Simulation summary

At the r²SCAN, against HSE06's band edges level, the point defect $\mathrm{Li_{i}}$ in Ca$_2$Hf$_3$O$_8$ (C2/m) shows a donor ionization energy of 0.62 eV and a depth of the defect's deepest level from the nearer band edge of 0.62 eV.
According to HSE06, Hg2ZnSe3 (Cc) has a theoretical lowest direct bandgap of 0.57 eV and a theoretical band gap in the presence of spin-orbit coupling of 0.46 eV.
At the r²SCAN level, 1T-PdSe$_2$ (P$\bar{3}$m1) shows a volume of 21 Å³ per atom. In experiments on PdSe2 (Pbca), the volume is 21.20 Å³/atom (diffraction).
According to r²SCAN, ThAu2Al2 (I4/mmm) has a volume of 20 Å³ per atom.
At the r²SCAN level, Zr$_2$NiP (P2$_1$/m) shows a volume of 17 Å³ per atom.
According to r²SCAN, HfPtZn2 (Cmcm) has a calculated density of 12.97 g/cm3, an energy relative to the most stable decomposition products of 19 meV per atom, a crystal binding energy relative to isolated atoms of 4.43 eV/atom and an electronic DOS g(E$_F$) of 0.27 per eV per atom.
According to HSE06, ordered Ga$_{0.5}$Al$_{0.5}$Sb (R3m) (carriers: electrons) has a HSE06 electron effective mass along the lightest direction of 0.07 m_0, a HSE06 electron effective mass along the heaviest direction of 0.12 m_0, an assured DOS mass m$_d$* for electrons from HSE06 of 0.08 m_0, an n-type Fermi surface complexity factor N$_v$*K* from HSE06 of 0.9, an assured N$_v$*K* for electrons (HSE06) of 0.9 and a smallest HSE06-calculated vertical energy difference between the electron band and the next band near the CB edge of 0.95 eV.
According to r²SCAN, Mg5Rh3 (I4/mmm) has a volume of 16 Å³ per atom.
At the r²SCAN level, CoNiSi (Pnma) shows a shear modulus of 95 GPa and a Young's modulus of 247 GPa.
At the vdW-DF3-opt2 level, As$_2$Te$_2$Se (R$\bar{3}$m) shows a formation enthalpy of -0.1 eV/atom.
According to r²SCAN+rVV10, the (001) surface of ramsdellite TiO$_2$ (Pnma) has an ionization potential (IP) of 7.9 eV. Experimentally, TiO2 (P42/mnm) has an ionisation energy of 7.57 eV (single crystal, (001) face, UPS work function plus XPS valence-band edge).
At the r²SCAN level, Zr2Al3 (Cmmm) shows a theoretical band gap of 0.0 eV.
At the r²SCAN level, LiAlTe2 (I-42d) shows a formation enthalpy of -0.9 eV/atom.
At the r²SCAN+rVV10 level, Sc$_5$O$_7$ (C2/m) shows a formation enthalpy of -3.7 eV/atom.
At the the study of a defect (r²SCAN, against HSE06's band edges) level, interstitial Li in YSc2N3 (P-3m1) shows a mid-gap defect formation energy in the most favourable chemical-potential limit of 1.20 eV and a midgap interstitial formation energy E$_{form}$ relative to the elemental phase of 1.20 eV.
At the r²SCAN level, the (201) surface of Nb2FeB2 (P4/mbm) (remark: on (201), O next to Fe and Nb, H to B and Nb) shows a r2SCAN dissociative adsorption energy of H$_2$O (adjacent fragments) of -2.35 eV.